DFT results

mercury bismuth antimonide (Hg3Bi2Sb2) (#160) was studied in r²SCAN+D4, where its mean atomic volume equals 30.4 Å³ per atom.

potassium calcium tantalum oxide (KCa2Ta3O10) (#11) was studied in a learned potential, on slabs that it relaxed and DFT didn't, where its area-weighted surface energy of the Wulff shape (MLIP-relaxed slabs, no DFT relaxation) equals 0.75 J/m², its Wulff area fraction of the main facet family from slabs relaxed with a machine-learning potential but not with DFT equals 57 %, its flatness of the equilibrium crystal shape from slabs relaxed with a machine-learning potential rather than DFT equals 2.84, its elongation of the Wulff construction from slabs optimized with a machine learning interatomic potential but not with DFT equals 1.02 and its sphericity Ψ of the Wulff construction from slabs optimized with a machine-learned interatomic potential and not with DFT equals 0.74.

zirconium selenide (ZrSe2) (#227) was studied in r²SCAN+rVV10, where its calculated minimum direct band gap equals 0.24 eV. In experiments on ZrSe2 (P-3m1), the smallest direct gap is 1.61 eV.

Within r²SCAN+rVV10, KLa2ThSb2Te2 (#166) is found to have an E_form of -1.52 eV/atom.

lanthanum cerium oxide (La2Ce4O11) (#12) was studied in r2SCAN, where its mass per unit volume equals 6.60 g/cm3, its E_compound − E_competing phases equals 27 meV per atom and its cohesive energy per atom equals 6.92 eV/atom.

a (01-11)-oriented Al2SiSe surface (#155) was studied in r2SCAN, where its surface energy per unit area equals 0.48 J/m².

Within r2SCAN, a (110)-oriented Be6PbGe5P12 surface (#1) (remark: perhaps lowered by a distortion) is found to have a surface energy per unit area of 1.01 J/m².

MgCO3 (#155) was studied in r²SCAN+rVV10, where its magnetic moment equals 0.00 μ_B/atom.